[GAM] TiNb2Fe2Pd (I4mm) (remark: doubtful: the cells may be in different spin or electronic states, so their differences needn't come from the stated change): enthalpy of mixing ΔH_mix from the P4/mmm end members Ti3Fe2Pd and Nb3Fe2Pd = 43.84 meV/atom
[r2SCAN] VTiCN (R3m) (remark: without LO-TO splitting): highest phonon wavenumber at q = 0 (without LO–TO splitting) = 717 cm⁻¹
[r2SCAN] ordered SrZr0.5Ti0.5O3 (Pm, no. 6): cell length a = 5.905 angstrom, lattice constant b = 3.880 angstrom, c-axis lattice parameter = 8.186 angstrom, density = 3.894 g/cm³, ⟨dNN⟩ = 2.006 angstrom, conventional-cell β = 111.1 deg
[PBEsol] Ti3Rh (Fm-3m, no. 225) (remark: not the ground state): net magnetization = 0.1 μB per atom
[HISS] NiSi2 (Fm-3m, no. 225), +2.25% (110) biaxial strain, out-of-plane dimension fixed: frequency of the lowest Γ-point optical mode (negative values denote imaginary frequencies) = 286.4 cm⁻¹
[r2SCAN] Sr2HgAs2 (Cmc21, no. 36): formation energy = -1.1 eV/atom
[PBEsol] Mg3Be3Se4Te2 (P3m1, no. 156): CBM effective mass = 0.21 mₑ
[GW (G₀W₀@HSE06)] wurtzite GaP (P63mc), -1.5% biaxial strain in the (11-20) plane: calculated Eg (direct) = 2.399 eV [observed: GaP (P63mc): band gap = 2.19 eV (nanostructure, film, 10 K, photoluminescence excitation)]
[r2SCAN+rVV10+SOC] ordered K2Sn0.5Ge0.5SeTe (Pm, no. 6): orientationally averaged effective hole mass (harmonic average) = 0.406 mₑ
[TASK] ordered Cs0.25Rb0.75AsH (P1, no. 1): orientationally averaged effective hole mass (harmonic average) = 0.819 mₑ
[PBEsol] LaNiGe (I41md, no. 109): ρ(300 K) = 104 uOhm cm
[PBEsol] ordered Ta0.5Nb1.5Ti0.5Hf0.5Si2 (Pm, no. 6): longitudinal acoustic velocity (polycrystalline average) = 6.570 km s⁻¹, transverse acoustic velocity vT in polycrystalline form = 3.901 km s⁻¹, Debye characteristic temperature from elastic data = 513.6 K